DFT results

DFT-r2SCAN predicts that monoclinic HgZn2Te3 (Cc) has a r2SCAN electronic dielectric constant of 9.30.
DFT-r2SCAN gives AlF3 (Cmcm) a r2SCAN electronic dielectric constant of 1.80.
DFT-r2SCAN predicts that triclinic AuPS4 (P-1) has a r2SCAN electronic dielectric constant of 5.84.
DFT-r2SCAN gives monoclinic aluminium phosphate (Cm) a r2SCAN electronic dielectric constant of 2.48. In experiments on AlPO4 (P3221), the electronic permittivity is 2.35 (along c, optical value quoted from Weber's handbook).
DFT-r2SCAN gives post-aragonite barium carbonate a r2SCAN electronic dielectric constant of 3.06.
DFT-r2SCAN predicts that Ca2SnS4 (I-42d) has a r2SCAN electronic dielectric constant of 4.31.
DFT-r2SCAN gives tetragonal Li2Ba2O3 (I4/mmm) a r2SCAN electronic dielectric constant of 3.66.
DFT-r2SCAN gives orthorhombic BiGaO3 (Pnma) a r2SCAN electronic dielectric constant of 6.18.
DFT-r2SCAN gives bismutocolumbite (bismuth niobate) a r2SCAN electronic dielectric constant of 5.54.
DFT-r2SCAN gives tetragonal RbTlBr4 (I4_1/a) a r2SCAN electronic dielectric constant of 3.30.
DFT-r2SCAN predicts that rhombohedral Cs2Rb6AuTl6In5 (R-3) has a r2SCAN electronic dielectric constant of 10.92.
DFT-r2SCAN gives monoclinic BaRe2O7 (C2/c) a r2SCAN electronic dielectric constant of 8.18.